Computed values

r²SCAN run on KScSe2 in R-3m, on the lattice of KScS2 finished: static k value = 12
r²SCAN run on WNbRuCu in P2/m finished: crystal density = 12.45 g/cm3, mean nearest-neighbour (NN) spacing = 2.726 Å, cell parameter a = 4.676 Å, lattice constant b = 2.827 Å, c = 4.708 Å, lattice parameter β (conventional cell) = 109.0 °
HISS run on Fr6H2BrCl3 in Cm, +3% biaxial strain in the (100) plane finished: atomic volume = 44 Å3/atom
PBEsol run on ZrRuPtZn in Pmmm finished: K0 = 202 GPa
MACE-MPA-0 (machine-learned potential) run on ScZrSnC in P63mc finished: arithmetic mean of the Voigt and Reuss shear moduli = 75.90 GPa, Hill-averaged Young's modulus = 188.0 GPa, elastic constant C11 = 229.0 GPa, elastic constant C12 = 87.52 GPa, elastic constant C13 = 57.95 GPa, elastic constant C33 = 216.3 GPa
PBEsol run on AgGeP in R3m, in the unit cell of AuGeP (remark: without LO-TO splitting) finished: highest-frequency Γ mode without LO–TO splitting = 447 cm⁻¹
MS2 run on Ga5NP3As in Imm2 finished: me* = 0.11 m0
HSE06 run on CaCu4P2 in R-3m finished: electronic density of states near the Fermi level (within about 0.2 eV) = 0.098 states/eV per atom
r2SCAN+D3(BJ) run on ZnAl2O4 spinel in Fd-3m, -2.25% uniaxial strain along [111], other dimensions held finished: lowest zone-center optical phonon frequency (negative if imaginary) = 198.4 cm⁻¹, mean electronic dielectric constant ε∞ = 3.197, orientationally averaged refractive index in the long-wavelength limit = 1.788, optical anisotropy Δn (ne − no) = -0.013 [expt.: unstrained ZnAl2O4 (gahnite, Fd-3m): refractive index 1.8 (at 589 nm)]
HISS run on Sc2Te in I4/mmm, (001) biaxial strain, ε = -3% finished: theoretical energy band gap = 0.0 eV
LDA run on TlClBr2 in P1 finished: theoretical smallest valence-to-conduction band gap at the same k-point = 1.472 eV
PET-OMAD-S (machine-learned potential) run on NbIr in P4/mmm, (110) biaxial strain, ε = +0.8% finished: atomic volume = 16 Å3/atom [expt.: unstrained NbIr (P4/mmm): volume 15.66 Å³/atom (diffraction)]
HSE06 run on SrPt2Al9 in P6/mmm finished: formation energy from the elements = -0.6 eV atom⁻¹
WC run on vanadium monohydride (VH) in Cccm finished: theoretical energy band gap = 0.0 eV
r2SCAN+rVV10 run on HfTiMnPt in P4mm finished: electronic density of states near the Fermi level (within about 0.2 eV) = 0.549 states/eV per atom, average electron speed at the Fermi level = 4.211 10⁵ m/s
r²SCAN run on ScHfTaO6 in P42nm, +1.5% uniaxial strain parallel to [100] finished: theoretical energy band gap = 3.9 eV
vdW-DF2 run on MgZn2Al3 in P2/m finished: atomic volume = 18 Å3/atom
r²SCAN run on BaAl2B2O7 in R32 finished: theoretical energy band gap = 3.0 eV [expt.: optical gap 6.19 eV]
PBEsol run on CSi5 in Cmc21 (remark: without LO-TO splitting) finished: highest-frequency Γ mode without LO–TO splitting = 685 cm⁻¹
r2SCAN-L run on Hf2MoSiC4 in P3m1, +2.25% uniaxial strain parallel to [1-100] finished: atomic volume = 14 Å3/atom
MACE-MPA-0 (machine-learned potential) run on tetragonal perovskite monostrontium ruthenate in I4/mcm, +1% uniaxial strain parallel to [001] finished: E_strain = 0.504 meV per atom, σ (uniaxial, tension positive) = 1.223 GPa
HSE06 run on TiTaW2 in Pmmm finished: formation energy from the elements = 0.0 eV atom⁻¹
PBEsol run on ZrGa2Ge in P4/mmm finished: formation energy from the elements = -0.4 eV atom⁻¹
MACE-MPA-0 (machine-learned potential) run on nickel(II) tungstate (NiWO4) in P-1 (remark: not the ground state) finished: lowest zone-center optical phonon frequency (negative if imaginary) = 107.3 cm⁻¹